Crystal; Space group; Case; Functional; Remark; Result; lab value
Sc2MnRh5B2; P4/mbm; -; DFT (r2SCAN); not the ground state; "lattice constant a 9.321 Å; lattice constant c 3.052 Å"; a = 9.371, c = 3.059 Å (diffraction)
AuGaTe3; P-1; (001) slab, t_film = 12.5 Å; DFT (PBEsol); -; "mean distance to the nearest neighbour 2.608 Å; distance between the film's outermost nuclei 11.09 Å; shortest distance between two atoms 2.539 Å"; -
EuHg; Pm-3m; (110) slab, t_film = 8.1 Å; hybrid DFT (HSE06); doubtful; density of states within about 0.2 eV of the Fermi level 0.701 states/eV per atom; -
KZrSe2F; P21/m; (010) slab, t_film = 7.7 Å; r²SCAN+SOC; -; electron affinity 3.26 eV; -